DFT (r2SCAN) run on Mn3IrH (R-3m) finished: volume per atom = 12 A^3/atom
DFT (r2SCAN) run on CaCeO3 (Pnma) finished: ρ_calc = 5.13 g/cm³, E_compound − E_competing phases = 88 meV atom⁻¹, E_coh per atom = 6.35 eV per atom
DFT (r2SCAN) run on Bi2F7Rb (P1, No. 1) finished: ρ_calc = 5.94 g/cm³, E_coh per atom = 3.84 eV per atom
DFT (PBE) run on LiCl (Pm-3n) finished: ΔH_f = -1.8 eV per atom [measured: LiCl (Fm-3m): formation enthalpy -409 kJ/mol (298 K, thermochemical tables)]
DFT (r2SCAN) run on TiO2(B) (C2/m) finished: ρ_calc = 3.72 g/cm³, E_coh per atom = 6.78 eV per atom [measured: density 3.73 g/cm³ (TiO2(B), monoclinic); TiO2 (phase not stated): cohesive energy 1913 kJ/mol, or 6.609 eV per atom (enthalpy of atomisation at 298.15 K)]
HSEsol run on K3AsS4 (potassium tetrathioarsenate) (I-43m, No. 217) finished: net magnetization = 0.0 μ_B/atom
DFT (r2SCAN) run on Ca3EuH8 (Cmmm, No. 65) (remark: the magnetic order is undecided) finished: net magnetization = 0.6 μ_B/atom
DFT (r2SCAN) run on CrO6Sr2W double perovskite (I4/m, No. 87) finished: site magnetic moment (max.) = 2.15 μB, J_s = 0.19 T, abs(P(E_F)) = 100 %, lowest energy among non-FM spin configurations, referenced to FM = 198 meV per magnetic atom
hybrid DFT (HSE06) run on F6NaScTl2 (Fm-3m, No. 225) finished: calculated VBM–CBM gap = 5.7 eV
DFT (r2SCAN) run on Al3B6Co20 (Fm-3m, No. 225) finished: ρ_calc = 7.82 g/cm³, E_compound − E_competing phases = 33 meV atom⁻¹, E_coh per atom = 5.11 eV per atom, total density of states (TDOS) at E_F = 0.86 per eV per atom
r2SCAN+rVV10 run on Ag5Fe3In2S10 (Pm, No. 6) finished: ΔH_f = -0.4 eV per atom
hybrid DFT (HSE06) run on AgCl2InO (Pmmn, No. 59) finished: calculated VBM–CBM gap = 0.9 eV
r2SCAN+rVV10 run on K2Ti5O8N2 (C2/m) finished: shear elastic modulus = 52.8 GPa, E = 133 GPa
r2SCAN+U run on Ba3BiF5Mn (P4/nmm, No. 129) finished: volume per atom = 22 A^3/atom
DFT (r2SCAN) run on O12Si5Ti (I-4, No. 82) finished: net magnetization = 0.0 μ_B/atom
hybrid DFT (HSE06) run on CuOSY (P4/nmm, No. 129) finished: calculated minimum vertical gap between the valence and conduction bands = 2.72 eV